Calculated properties

AuAgSiSe3 [Cc]; r2SCAN+rVV10; mean atomic volume: 24 Å³/atom
1T'-tantalum(IV) telluride; r2SCAN+rVV10; B0: 41 GPa
Ge9O3N10 [P63]; Boltzmann equation in r2SCAN; off-diagonal fraction κOD/κL at 300 K (BTE, r2SCAN): 2.67 %; ratio of the largest to the smallest principal lattice thermal conductivity at 300 K calculated with r2SCAN: 2.7; lattice thermal conductivity along the least conductive direction at 300 K (r2SCAN): 15.76 W/mK; r2SCAN average phonon linewidth-to-frequency ratio at 300 K: 0.4 %; lattice thermal conductivity (κxx + κyy + κzz)/3 at 300 K (r2SCAN, BTE): 24.82 W/mK
NaPbLaSnP4S12 [P1]; DFT (r2SCAN); B0: 29 GPa
BiTl (210) [Pm-3m]; DFT (r2SCAN) (remark: perhaps lowered by a distortion); specific surface energy: 0.1 J m⁻²
CdGa6As4Se4 [P-42m]; r2SCAN+rVV10; G: 31 GPa; Young modulus: 77 GPa
CdSr2H4F2 [I4/mmm]; DFT (r2SCAN); m*_DOS,e: 1.16 m₀; DOS effective mass md* for holes: 3.53 m₀; minimum CB to CB+1 separation ΔE_min around the CBM: 1.36 eV; smallest principal value of the conduction-band effective mass tensor: 0.42 m₀; maximum directional electron effective mass: 0.54 m₀; energy separation between the CBM and the opposite-spin conduction band edge: 0.00 eV
AlTa5Sb2 (100) [I4/mcm]; r2SCAN+rVV10; work function φ: 4.3 eV
TiGe2O6 [P42/mnm], temperature: 300; Boltzmann equation in PET-MAD, on a structure that the potential relaxed and DFT didn't; average phonon thermal conductivity at 300 K from Boltzmann transport with an ML potential: 19.86 W/mK; highest principal lattice thermal conductivity at 300 K from the Peierls–Boltzmann equation with a machine-learned force field: 23.98 W/mK; min. principal κL (300 K, BTE, MLIP): 17.81 W/mK; ratio of largest to smallest principal lattice thermal conductivity at 300 K from the phonon Boltzmann equation with a machine-learnt potential: 1.35; orientation-averaged phonon thermal conductivity at 300 K excluding phonon-isotope scattering (BTE with MLIP force constants): 20.29 W/mK; mean relative phonon linewidth at 300 K (BTE, machine-learning potential): 1.52 %
alpha-stannous selenide; hybrid DFT (HSE06); theoretical Eg (direct): 1.30 eV [observed: smallest direct gap = 1.05 eV (orthorhombic layered Pmcn, 300 K, polarised white-light reflection/transmission)]
CoBe2CuO4 [P-3m1], temperature: 300; hybrid DFT (HSE06); HSE06 BTE lattice thermal conductivity κL in the best-conducting direction at 300 K: 158.33 W/mK; HSE06-BTE average κ_lat at 300 K with no isotope scattering: 131.10 W/mK; fractional four-phonon scattering rate Γ4/Γ_tot of heat-carrying phonons at 300 K from the HSE06 Boltzmann transport equation (BTE): 4.4 %; MFP below which phonons contribute 50% of κ_lat at 300 K (HSE06, BTE): 85.4 nm; κ_lat (a axis, 300 K, HSE06 BTE): 158.33 W/mK; lattice thermal conductivity along the b axis at 300 K from the Boltzmann transport equation with HSE06: 158.33 W/mK
SiB4O8 [Pba2]; DFT (r2SCAN); mean atomic volume: 9 Å³/atom